Computed values

[r²SCAN] Al2 Nb1 in Pmmn: mean atomic volume = 16.9 Å³ per atom
[r²SCAN] Pb4SnTe5 in Immm: mean atomic volume = 34.4 Å³ per atom
[rVV10] Mo1 S4 Se2 V2 in P-3m1: mean atomic volume = 18.9 Å³ per atom
[PET-OMat-S (machine-learned potential)] Al4 As3 Ga1 N1 P1 in Cm: mean atomic volume = 20.0 Å³ per atom
[MACE-MPA-0 (machine-learned potential)] InAl7N5AsP2 in Pm: mean atomic volume = 14.7 Å³ per atom
[WC] In5 N4 P1 in R3m: mean atomic volume = 17.6 Å³ per atom
[HSE06] Cd1 In2 Pt9 in P-3m1: mean atomic volume = 16.0 Å³ per atom
[LDA] Al1 As1 Ga3 P1 Sb2 in Pm: mean atomic volume = 24.2 Å³ per atom
[r²SCAN] Ca4 Cd1 Se6 Sr1 in C2/m: mean atomic volume = 26.4 Å³ per atom
[HSE06] TiB3N4 in Pm: mean atomic volume = 7.7 Å³ per atom
[MACE-MPA-0 (machine-learned potential)] ScTiRe4 in F-43m: mean atomic volume = 16.9 Å³ per atom
[PET-OMAD-S (machine-learned potential)] B1 Be2 Cs1 F2 O3 in R32: mean atomic volume = 13.5 Å³ per atom [measured: volume = 13.58 Å³/atom (293 K, diffraction)]
[SevenNet-0 (machine-learned potential)] Rh3Pt3Au2Zn4 in I4/mmm, -0.8% uniaxial strain along [001]: mean atomic volume = 15.1 Å³ per atom
[PET-MAD-S 1.6 (machine-learned potential)] InAl2N3 in I-4m2, -3% uniaxial strain along [110]: mean atomic volume = 11.9 Å³ per atom
[PBEsol] Al1 Ga6 In1 N8 in P-42m: mean atomic volume = 11.7 Å³ per atom
[PBEsol] Al1 Cu1 Ir1 Ni1 in F-43m: mean atomic volume = 12.3 Å³ per atom
[MACE-MPA-0 (machine-learned potential)] Ag1 Al5 in Pmmm: mean atomic volume = 16.6 Å³ per atom
[HSE06] PbMg4Te3Se2 in C2/m: mean atomic volume = 25.5 Å³ per atom
[CAM-B3LYP] Li1 Na1 O2 in P-6m2: mean atomic volume = 10.8 Å³ per atom
[r2SCAN+SOC] Cu1 Pt1 in P4mm: mean atomic volume = 13.4 Å³ per atom
[PET-OMAD-S (machine-learned potential)] InSH in P-6m2: mean atomic volume = 14.2 Å³ per atom
[HISS] Au1 Fe1 P2 Sr2 in P-6m2 (remark: not the ground state; doubtful): mean atomic volume = 22.7 Å³ per atom
[LDA] Pt3 W1 in P63/mmc: mean atomic volume = 14.8 Å³ per atom
[r2SCAN+D4] Cu3 O1 in P-31m, at 6 GPa: mean atomic volume = 10.2 Å³ per atom
[PBEsol] YbHgSn in P63mc, -1% biaxial strain in the (0001) plane: mean atomic volume = 24.5 Å³ per atom
[PBEsol] Ca1 O1 in F-43m: mean atomic volume = 17.4 Å³ per atom [measured: Ca1 O1 (Fm-3m): volume = 13.92 Å³/atom (300 K, diffraction)]
[rVV10] Ag1 Au1 S1 in P21/m, -2% biaxial strain in the (100) plane: mean atomic volume = 22.9 Å³ per atom
[r²SCAN] Al3 As4 Ga5 Sb4 in Amm2: mean atomic volume = 25.9 Å³ per atom
[PBEsol] Au2 Hf1 Mg1 Si2 in P-6m2: mean atomic volume = 17.0 Å³ per atom
[HSE06] Hf1 N3 Nb1 V1 in P312: mean atomic volume = 10.8 Å³ per atom
[PET-OMat-S (machine-learned potential)] C3 Si2 Ti1 in P3m1: mean atomic volume = 11.4 Å³ per atom
[LDA] O2 Sr1 Zn1 in Pnma, at 4 GPa: mean atomic volume = 12.2 Å³ per atom [measured: O2 Sr1 Zn1 (Pnma) at ambient pressure: volume = 13.90 Å³/atom (diffraction)]